With r2SCAN meta-GGA, we obtain for Hf3TiO8 in C2/m (-2.4% biaxial strain in the (001) plane) a theoretical band gap of 3.13 eV.
With HSE06 hybrid DFT, we obtain for CdZn₃S₄ in P3m1 a theoretical band gap of 2.71 eV. Measurements on Cd0.25Zn0.75S (alloy, P63mc) find a band gap of 3.2 eV (film, optical absorption).
With TPSS, we obtain for L12 FePt₃ (+3% uniaxial deformation along [110], cell otherwise fixed) (remark: not the ground state) a theoretical band gap of 0.00 eV.
With r2SCAN+D3(BJ), we obtain for Ga3BN4 in P-43m a theoretical band gap of 2.92 eV.
With HSE06 hybrid DFT, we obtain for Ba₂CaRuO₆ in I4/m (remark: not the ground state; doubtful) a theoretical band gap of 0.53 eV.
Calculations on K2NiF4-type Ba₂ZrO₄ with DD-RSH-CAM yield a theoretical band gap of 5.82 eV.
With N12-SX, we obtain for Cu₃Cd in Pm-3m a theoretical band gap of 0.00 eV.
Calculations on zirconium(IV) nitride in R-3m (under biaxial strain of +1.6% in the (0001) plane, other dimensions fixed) with GW (G0W0@HSE06) yield a theoretical band gap of 1.81 eV. In experiments on unstrained Zr3N4 (cubic (c-Zr3N4), I-43d), the band gap is 1.6 eV.
Calculations on Cd₄ZnSTe₄ in R3m with ωB97X (remark: doubtful: the k-mesh, or the interpolation on it, may be too coarse) yield a theoretical band gap of 7.01 eV.
With r2SCAN meta-GGA, we obtain for BaSWO₆ in P3 a theoretical band gap of 3.44 eV.
With HSE06 hybrid DFT, we obtain for Sr2SnO4 in Cmce a theoretical band gap of 4.67 eV. As measured, it has an optical gap of 4.6 eV (roughly, at an unstated temperature, by optical absorption).
With HSE06 hybrid DFT, we obtain for Sc3NiCu2 in P4/mmm a theoretical band gap of 0.00 eV.
Calculations on NaCu₃S₂ in P-3m1 with DSH yield a theoretical band gap of 2.72 eV.
With HSE03, we obtain for AgAlSe2 in P3m1 a theoretical band gap of 1.67 eV. Experiment gives AgAlSe2 (chalcopyrite, I-42d) a band gap of 2.55 eV.
Calculations on NiCuSb2 in P-3m1 (-1% biaxial strain in the (11-20) plane) with optB88-vdW yield a theoretical band gap of 0.00 eV.
With rVV10, we obtain for ZrSn₃O₈ in Pmmm a theoretical band gap of 1.59 eV.
With HSE06 hybrid DFT, we obtain for Hf3Pb in Cmcm a theoretical band gap of 0.00 eV.
Calculations on ScAsO₃ in R3m with TM yield a theoretical band gap of 3.94 eV.
With GGA-PBEsol, we obtain for Al₃InPAsSb₂ in Cm a theoretical band gap of 0.00 eV.
Calculations on Ti₅MoAl₂C₄ in P3m1 with DFT-LDA yield a theoretical band gap of 0.00 eV.
With HSE06 hybrid DFT, we obtain for GaAl₅N₆ in P31m a theoretical band gap of 5.19 eV.
With GGA-PBEsol, we obtain for rhombohedral barium bismuthate in R-3 (-1.6% [0001] uniaxial strain) a theoretical band gap of 0.17 eV.
With HSE06 hybrid DFT, we obtain for RbK₂P in Fm-3m a theoretical band gap of 1.67 eV.
With v2-sregTM, we obtain for Zn2SeTe in P3m1 a theoretical band gap of 0.85 eV. In experiments on ZnSe0.5Te0.5 (alloy, F-43m), the band gap is 2.12 eV.